{"compound": "ScTi2B4C", "space_group": "#166", "method": "r2SCAN", "modulus of rigidity [GPa]": 228, "Young's modulus [GPa]": 515}
{"compound": "BeSi4C4", "space_group": "#160", "method": "HSE06 with spin-orbit coupling where it matters, averaged at 300 K, over all directions", "HSE06 mean hole effective mass mh* [mₑ]": 0.63}
{"compound": "NiTa2O6", "space_group": "P42/mnm", "system": "temperature: 300", "method": "Boltzmann equation in PET-OMat, on a structure that the potential relaxed and DFT didn't", "average κL at room temperature (MLIP, BTE) [W m-1 K-1]": 6.15, "lattice thermal conductivity along the most conductive direction at room temperature from the Boltzmann transport equation with a machine-learned potential [W m-1 K-1]": 6.42, "lattice contribution to the thermal conductivity at room temperature, minimized over direction (Boltzmann equation, ML interatomic potential) [W m-1 K-1]": 5.61, "ratio of largest to smallest principal lattice thermal conductivity at room temperature from the phonon Boltzmann equation with a machine-learnt potential": 1.14, "orientation-averaged phonon thermal conductivity at room temperature excluding phonon-isotope scattering (BTE with MLIP force constants) [W m-1 K-1]": 6.17, "mean frequency-normalised phonon linewidth at room temperature from MLIP-based Boltzmann transport [%]": 3.23}
{"compound": "LaZnSbO", "space_group": "#129", "method": "HSE06", "formation energy per atom [eV atom⁻¹]": -1.88}
{"compound": "KBaBiUO7", "space_group": "#74", "system": "temperature: 900, bands: hse06, carriers: electrons, doping: 19", "method": "strained cells' stresses (r2SCAN)", "P-wave modulus (AMSET input) [GPa]": 163}
{"compound": "CdGeTe2", "space_group": "#156", "method": "r2SCAN+rVV10", "bulk modulus B0 [GPa]": 41}
{"compound": "ordered Ga1.25Al0.75O3", "space_group": "#8", "system": "temperature: 300", "method": "r2SCAN", "maximum directional lattice thermal conductivity at room temperature from the Boltzmann transport equation with r2SCAN [W m-1 K-1]": 27.36, "directionally averaged lattice thermal conductivity κl at room temperature for a monoisotopic composition (Peierls–Boltzmann equation, r2SCAN) [W m-1 K-1]": 18.82, "four-phonon (4ph) share of scattering among the phonons responsible for heat transport at room temperature from the Peierls–Boltzmann equation in r2SCAN [%]": 3.3, "phonon mean-free-path at a normalised accumulated thermal conductivity of 0.5 at room temperature (Peierls–Boltzmann equation, r²SCAN) [nm]": 75.9, "lattice thermal conductivity κa at room temperature from r2SCAN BTE calculations [W m-1 K-1]": 13.28, "phonon thermal conductivity along b at room temperature from r²SCAN Boltzmann transport calculations [W m-1 K-1]": 27.36}
{"compound": "YPt2B2C", "space_group": "I4/mmm", "method": "linear response in PBEsol", "dimensionless e-ph coupling constant": 1.19}
{"compound": "SrTiO3 (strontium titanium oxide)", "space_group": "#167", "system": "gap: G0W0, wavelength: 193, thickness: 500", "method": "r2SCAN with independent particles and G0W0's gap", "variation of the optical absorption onset with polarisation [eV]": 0.00, "α(193 nm) [per μm]": 108.49, "maximum theoretical power conversion efficiency (PCE) of a solar absorber layer 500 nm thick [%]": 0.0, "high-frequency dielectric constant ε∞ in the independent-particle approximation": 4.83, "Abbe number": 21.4, "experiment": "SrTiO3 (cubic perovskite, Pm-3m): electronic permittivity 5.1 (single crystal, ellipsometry)"}
{"compound": "LiZnGe", "space_group": "F-43m", "method": "PBEsol", "formation energy per atom [eV atom⁻¹]": -0.15}
{"compound": "AgAuGa2Te4", "space_group": "#82", "method": "r2SCAN+rVV10", "calculated density [g/cm3]": 6.65, "ΔE vs. competing phases [meV atom⁻¹]": 21, "E_coh per atom [eV atom⁻¹]": 3.14}
{"compound": "Sr2PtAu (211) surface", "space_group": "#225", "method": "r2SCAN+rVV10", "surface energy σ [J/m²]": 0.83}
{"compound": "AlBSe3", "space_group": "#9", "method": "r2SCAN+D4", "calculated density [g/cm3]": 4.37, "ΔE vs. competing phases [meV atom⁻¹]": 102}
{"compound": "(NO)(PF6) (nitrosyl hexafluorophosphate)", "space_group": "#8", "system": "(11-1) surface plane", "method": "r2SCAN+rVV10", "surface energy σ [J/m²]": 0.17}
{"compound": "CaScTa2O3N3", "space_group": "#146", "method": "HSE06", "εs": 64.9}
{"compound": "Ba4PdAs2", "space_group": "#122", "system": "temperature: 600, bands: hse06, doping: 19", "method": "Boltzmann transport at a constant relaxation time (r2SCAN's bands fitted to HSE06's, with spin-orbit coupling)", "S (p = 10¹⁹ cm⁻³, T = 600 K, constant τ) [uV/K]": 356, "hole inertial (conductivity) effective mass at 600 K for p = 10¹⁹ cm⁻³ [mₑ]": 0.44, "hole Fermi-surface complexity factor (carrier density 10¹⁹ cm⁻³, T = 600 K)": 2.4, "power factor S²σ at optimal hole doping at 600 K for a relaxation time of 10 fs [μW/(cm K²)]": 19.6, "maximum p-type power factor along the best axis at 600 K (τ = 10 fs) [μW/(cm K²)]": 47.9, "ratio of the maximum p-type power factor along the best axis to the worst-axis power factor at the same carrier concentration and 600 K": 8.7}
{"compound": "MnTiGeO5", "space_group": "Pnnm", "system": "(101) surface", "method": "r2SCAN+U", "surface energy σ [J/m²]": 0.58}
{"compound": "CaCd(CN2)2", "space_group": "#166", "system": "temperature: 300", "method": "PET-OMAD, anharmonic (SCPH), on a structure that the potential relaxed and DFT didn't", "lattice anharmonicity σ at room temperature (SCPH with a machine-learned force field, zero-point effects omitted)": 0.27}
{"compound": "Ba3Al6Ge2O16 (010) surface", "space_group": "#1", "method": "r2SCAN", "remark": "may be polar", "surface energy σ [J/m²]": 1.16}
{"compound": "Fe3Te", "space_group": "#59", "system": "species: O2", "method": "r2SCAN", "negative of the reaction energy for O2 uptake [eV per molecule]": 5.74, "O2 uptake by weight in the first reaction step [%]": 14.5}
{"compound": "CoGa2S4", "space_group": "I-4", "method": "r2SCAN", "calculated density [g/cm3]": 3.75, "ΔE vs. competing phases [meV atom⁻¹]": -17, "E_coh per atom [eV atom⁻¹]": 3.92}
{"compound": "Ti5Si4", "space_group": "Pnma", "method": "r2SCAN", "modulus of rigidity [GPa]": 102, "Young's modulus [GPa]": 249, "experiment": "Ti5Si4 (P41212): Young's modulus 241 GPa (polycrystal, nanoindentation at 50 mN)"}
{"compound": "BiSb3Te6", "space_group": "C2/m", "method": "HSE06", "calculated minimum direct energy gap [eV]": 0.55, "experiment": "BiSb3Te6 (alloy, R-3m): band gap 0.17 eV (FTIR absorption edge)"}
{"compound": "TiVOs6B16", "space_group": "#160", "method": "phonons alone in r2SCAN, at 300 K", "electronic mean free path ℓ at room temperature calculated with r²SCAN [nm]": 5.4}